Calculated properties

With DFT-PBEsol, we obtain for Na2LaBiSb in P4/nmm an average volume per atom of 29.5 Å3/atom.

In the lab, ScN (Fm-3m) shows a volume of 10.94 Å³/atom (diffraction). Calculations on rock-salt ScN in Fm-3m with DFT-PBEsol yield an average volume per atom of 11.1 Å3/atom.

Calculations on WSiC2 in P63mc with SevenNet-l3i5 (machine-learned potential) yield an average volume per atom of 11.5 Å3/atom.

Experimentally, unstrained LiAlO2 (P41212) has a volume of 10.43 Å³/atom (345 K, diffraction). Calculations on alpha-LiAlO2 (+2.4% (0001) biaxial strain) with rigid-ion Morse (force field) yield an average volume per atom of 8.2 Å3/atom.

With MACE-MPA-0 (machine-learned potential), we obtain for tetragonal CrAu4 in I4/m, #87 (ε_[100] = -1%, uniaxial) an average volume per atom of 17.5 Å3/atom.

Calculations on Ga4P2AsSb in R3m with DFT-PBE yield an average volume per atom of 23.8 Å3/atom.

Calculations on orthorhombic ordered Ge0.125Si0.875 in Pmm2, #25 with SevenNet-l3i5 (machine-learned potential) yield an average volume per atom of 20.8 Å3/atom.

In the lab, PbSnO3 (Fd-3m) at ambient pressure shows a volume of 15.39 Å³/atom (diffraction). With DFT-PBEsol, we obtain for cubic perovskite PbSnO3 (under 5 GPa) an average volume per atom of 13.1 Å3/atom.

With MACE-MPA-0 (machine-learned potential), we obtain for monoclinic CdSnO3 in C2/m, #12 (ε_[010] = -1.2%, uniaxial) an average volume per atom of 14.0 Å3/atom.

In experiments on unstrained TaIr3 (Pm-3m), the volume is 14.67 Å³/atom (diffraction). With SCAN, we obtain for L12 TaIr3 in Pm-3m (+0.75% biaxial strain in the (001) plane) an average volume per atom of 14.4 Å3/atom.

Calculations on In4PAsSb2 in P1 with PET-OMat-S (machine-learned potential) yield an average volume per atom of 32.1 Å3/atom.

With DFT-PBE, we obtain for rhombohedral Li2MnV3O8 in R3m, #160 an average volume per atom of 10.3 Å3/atom.

In experiments on MgGeO3 (C2/c) at ambient pressure, the volume is 10.88 Å³/atom (293 K, diffraction). With SevenNet-l3i5 (machine-learned potential), we obtain for tetragonal MgGeO3 in I4/mcm, #140 (under 7.5 GPa) an average volume per atom of 9.5 Å3/atom.

Calculations on cubic Ba2HfRuO6 in Fm-3m, #225 (ε_[001] = +0.75%, uniaxial) with DFT-PBEsol yield an average volume per atom of 13.4 Å3/atom.

With rev-vdW-DF2, we obtain for hexagonal Ge2Sb2Te5 an average volume per atom of 30.1 Å3/atom.

With DFT-PBEsol, we obtain for MgSnN2 in P3m1 an average volume per atom of 14.0 Å3/atom.

Calculations on tetragonal RhAl3 in P4/mmm, #123 with RPBE+SOC yield an average volume per atom of 15.6 Å3/atom.

Calculations on trigonal Cd4Hg2SSe5 in P3m1, #156 (ε_[0001] = +1%, uniaxial) with PET-OMat-S (machine-learned potential) yield an average volume per atom of 29.7 Å3/atom.

In the lab, TiAl2 (Cmmm) shows a volume of 16.09 Å³/atom (diffraction). Calculations on trigonal TiAl2 in P-3m1, #164 with DFT (LDA) yield an average volume per atom of 15.7 Å3/atom.

Calculations on orthorhombic In2Ga2AlAs5 in Imm2, #44 with DFT (LDA) yield an average volume per atom of 24.3 Å3/atom.

Measurements on K2Te3 (Pnma) find a volume of 37.70 Å³/atom (diffraction). With DFT-PBEsol, we obtain for orthorhombic K2Te3 in Pnma, #62 an average volume per atom of 36.1 Å3/atom.

With DFT-r2SCAN, we obtain for orthorhombic ZrMoSi2 in Pmm2, #25 an average volume per atom of 16.5 Å3/atom.

Calculations on monoclinic ScIn2AlO6 in Cm, #8 (ε_[100] = -1%, uniaxial) with MACE-MPA-0 (machine-learned potential) yield an average volume per atom of 13.0 Å3/atom.

In the lab, Pt3Ga (P4/mbm) shows a volume of 14.76 Å³/atom (diffraction). With DFT-PBE, we obtain for L12 Pt3Ga in Pm-3m an average volume per atom of 15.3 Å3/atom.